Calculations on TaSbO5 [Cmmm] (at 20 GPa) with PET-MAD-S 1.6 (machine-learned potential) yield a volume of 15.6 Å^3/atom.
With optB86b-vdW, we obtain for CuZn2ScSe4 [I-42m] (-3% biaxial strain in the (001) plane) an E_strained − E_unstrained of 7.144 meV per atom and an average of the two in-plane principal stresses (tension taken as positive) of -1.641 GPa.
Calculations on PdPt4Ni3 [P4mm] with DFT-LDA yield a calculated energy band gap of 0.00 eV.
Calculations on wurtzite cadmium telluride [P6_3mc] (+3% biaxial strain in the (0001) plane) with r2SCAN+rVV10 yield a hole effective mass (harmonic mean over directions) of 0.194 m_e. When unstrained CdTe (F-43m) is measured, the hole mass is 0.72 mₑ (of the heavy hole).
Calculations on Tl [Fm-3m] (+1.5% shear strain between [001] and [110]) with MACE-MPA-0 (machine-learned potential) yield an E_strained − E_unstrained of 0.171 meV per atom and a shearing stress of 0.117 GPa.
Calculations on AgCuSe [P4/nmm] with LDA (VWN) yield a calculated energy band gap of 0.00 eV.
With MACE-MPA-0 (machine-learned potential), we obtain for PdNi7Si8 [Pm] (-0.5% biaxial strain in the (010) plane) an E_strained − E_unstrained of 0.247 meV per atom and an average of the two in-plane principal stresses (tension taken as positive) of -0.621 GPa.
With DFT (PBEsol), we obtain for strontium chromium rhenium oxide [Fm-3m] (-1.2% biaxial strain in the (110) plane) (remark: doubtful) a volume of 11.4 Å^3/atom.
With DFT (PBE), we obtain for HfNbGe2Si2 [C2] (+1% uniaxial strain along [010]) a unit cell dimension a of 5.044 Å, a cell length b of 8.767 Å, a unit-cell edge length c of 5.119 Å, a ρ of 7.968 g/cc, a mean NN distance of 2.642 Å and a smallest first-neighbour distance of hafnium of 2.681 Å.
Calculations on La2ScAlO6 [R-3] (+1.6% biaxial strain in the (0001) plane) with SevenNet-0 (machine-learned potential) yield an E_strained − E_unstrained of 6.499 meV per atom and an average of the two in-plane principal stresses (tension taken as positive) of 5.206 GPa.
Calculations on cubic barium zirconate (+3% biaxial strain in the (001) plane, other dimensions held) with AM05 yield an electron band mass of 0.50 m_e.
Calculations on ordered Mg0.375Cd0.625Te [Pm] with DFT-LDA yield a volume of 33.3 Å^3/atom.
Calculations on Pr3CrCu2 [I4_1/amd] with DFT (PBE) yield a formation energy of 0.14 eV per atom.
Calculations on PdPt [P4/mmm] (on the lattice of PdNi) with EAM (force field) yield a lowest Γ-point phonon frequency excluding acoustic modes (imaginary reported as negative) of 162.5 1/cm.
With vdW-DF-C09, we obtain for Na2H6SeSO10 [P1] a calculated energy band gap of 3.97 eV.
Calculations on a 2D sheet of ordered In0.5Ga0.5S (on the lattice of InGaSe2) with DFT (PBEsol) (remark: without LO-TO splitting) yield a maximum zone-center phonon frequency (no LO-TO splitting) of 294 1/cm.
With DFT (PBEsol), we obtain for AlC [P6_3/mmc] a formation energy of 0.47 eV per atom.
With DFT-LDA, we obtain for RhCo3Pt [R3m] (-0.8% biaxial strain in the (0001) plane) a calculated energy band gap of 0.00 eV.
With DFT (PBEsol), we obtain for fluorite-type platinum dialuminide a lowest Γ-point phonon frequency excluding acoustic modes (imaginary reported as negative) of 240.9 1/cm.
Calculations on D022 tantalum trialuminide [I4/mmm] (+2% uniaxial strain along [001]) with PET-OMat-S (machine-learned potential) yield a lowest Γ-point phonon frequency excluding acoustic modes (imaginary reported as negative) of 156.8 1/cm.
With DFT (PBE), we obtain for Co3Ni5B4 [Amm2] (-1% biaxial strain in the (001) plane) a maximum first-shell bond length around boron of 2.236 Å and a (001) out-of-plane strain of 0.852 %.
With SevenNet-l3i5 (machine-learned potential), we obtain for HgRuP2 [R3m] a volume of 20.8 Å^3/atom.
With DFT (PBEsol), we obtain for InGa2N3 [Cm] a hole effective mass (harmonic mean over directions) of 0.279 m_e.
With DFT (PBE), we obtain for ZrTaCN [R3m] a unit cell dimension a of 3.210 Å, a unit-cell edge length c of 15.81 Å, a ρ of 10.53 g/cc and a mean NN distance of 2.242 Å.